* B1 lanthanum monosulfide, +3% (001) biaxial strain: r2SCAN meta-GGA resistivity times mean free path, ρλ (in the basal plane) 12.59 10⁻¹⁶ Ω m², resistivity times mean free path, ρλ (along c) 10.86 10⁻¹⁶ Ω m², energy relative to the unstrained cell 28.55 meV/atom, mean in-plane stress, positive in tension 5.454 GPa
* cubic zinc selenide, -1.5% (001) biaxial strain: AM05 volume 22.9 Å³/atom [observed: unstrained ZnSe (F-43m): volume 22.76 Å³/atom (diffraction)]
* rhombohedral NaN3 (sodium azide) (space group R-3m), +1.6% (0001) biaxial strain: DFT (PBEsol) lowest optical phonon at the zone centre (negative if imaginary) 122.0 cm⁻¹
* antifluorite rubidium telluride (space group Fm-3m): DFT (PBEsol) Poisson's ratio (Hill average) 0.306, longitudinal speed of sound in a polycrystal 2.479 km/s, transverse speed of sound in a polycrystal 1.311 km/s, elastic Debye temperature 118.4 K
* rocksalt magnesium oxide: PET-MAD-S 1.6+D3(BJ) (machine-learned potential) volume 9.1 Å³/atom [observed: volume 9.28 Å³/atom (77 K, diffraction)]
* wurtzite aluminum phosphide (space group P63mc): DFT (PBEsol) hole mass (harmonic mean over directions) 0.439 m_e
* tetragonal B1 C2 Sc2 (space group I4/mmm): DFT (PBE) (remark: doubtful: it includes the strain energy of another functional's geometry) formation energy -0.62 eV/atom
* tetragonal C1 Mo1 W1 (space group I41md): DFT (PBEsol) lowest optical phonon at the zone centre (negative if imaginary) 128.8 cm⁻¹, resistivity from phonons at 300 K (in the basal plane) 19.94 μΩ cm, resistivity from phonons at 300 K (along c) 24.09 μΩ cm, electron-phonon coupling constant λ 0.462, electrons' mean free path at 300 K 5.923 nm
* layered LiRhO2: HSE06@PBE computed band gap 3.27 eV
* tetragonal Al1 C1 Nb1 (space group P4/nmm): PET-MAD-S 1.6 (machine-learned potential) formation energy -0.36 eV/atom
* omega-phase titanium, under 6 GPa: PET-OMAD-S (machine-learned potential) (remark: without LO-TO splitting) highest zone-center phonon 217 cm-1
* α-gallium nitride, -1.6% (11-20) biaxial strain: DFT (PBEsol) computed band gap 2.00 eV [observed: unstrained GaN (wurtzite, P63mc): band gap 3.4 eV (optical)]
* hexagonal Cd1 S2 Sn1 (space group P-6m2): r2SCAN meta-GGA formation energy -0.46 eV/atom
* shandite-type Ni3Sn2S2 (space group R-3m): DFT (PBEsol) resistivity at 300 K 42.7 μΩ cm [observed: resistivity 40 μΩ cm (polycrystal, 98% dense, 300 K, Linseis LSR3-800)]
* TaAgCo2 (space group P4/mmm): DFT (PBEsol) bulk modulus 232 GPa
* wurtzite CdTe (space group P63mc): DFT (PBEsol) volume 34.2 Å³/atom [observed: CdTe (F-43m): volume 34.01 Å³/atom (diffraction)]